First-principles data

Within DFT-PBEsol, Tc$_{2}$N$_{3}$F$_{3}$ (C2, no. 5) is found to have a calculated bandgap of 0.00 eV.
Within rev-vdW-DF2, W$_{2}$Mo$_{2}$SeTe$_{7}$ (P3m1, no. 156) (-2% biaxial strain parallel to (0001)) is found to have a calculated bandgap of 0.50 eV.
CuO$_{4}$I (I$\bar{4}$2m, no. 121) was studied in revPBE+D3(BJ), where its calculated bandgap equals 0.00 eV.
Experimentally, SiC (R3m) has a band gap of 2.9 eV (15R, indirect). Within DFT-PBE, 15R-SiC (R3m, no. 160) is found to have a calculated bandgap of 2.03 eV.
K$_{2}$AuAlI$_{6}$ (P4/mmm, no. 123) was studied in WC, where its calculated bandgap equals 0.00 eV.
GeSi$_{2}$O$_{6}$ (C222, no. 21) (at 4 gigapascals) was studied in PW91, where its calculated bandgap equals 4.52 eV.
WMoS$_{3}$Se (P3m1, no. 156) was studied in HSE06@PBE, where its calculated bandgap equals 1.21 eV.
MgZnCl$_{4}$ (P2/m, no. 10) (fixed CdZnCl$_{4}$ cell) was studied in HSE06@PBE, where its calculated bandgap equals 5.34 eV.
WSiC2 (Cm) (+1% uniaxial strain along [100]) was studied in DFT-r2SCAN, where its calculated bandgap equals 0.00 eV.
TaAl5 (P-3m1) was studied in DFT (LDA), where its calculated bandgap equals 0.00 eV.
Li$_{8}$TiO$_{6}$ (R$\bar{3}$, no. 148) was studied in DFT-PBEsol, where its calculated bandgap equals 3.41 eV.
Within PW91, InGaNSb (R3m, no. 160) is found to have a calculated bandgap of 0.00 eV.
Within rev-vdW-DF2, Pt$_{4}$Pd (R$\bar{3}$m, no. 166) (+1.6% biaxial strain parallel to (0001)) is found to have a calculated bandgap of 0.00 eV.
SnHfSiO$_{6}$ (P2, no. 3) was studied in HSE06@PBE, where its calculated bandgap equals 5.37 eV.
Experimentally, Si (diamond cubic, Fd-3m) has a band gap of 1.1 eV. Si clathrate VIII was studied in PBE0@PBE, where its calculated bandgap equals 2.50 eV.
α-Rh$_{2}$As was studied in DFT (LDA), where its calculated bandgap equals 0.00 eV.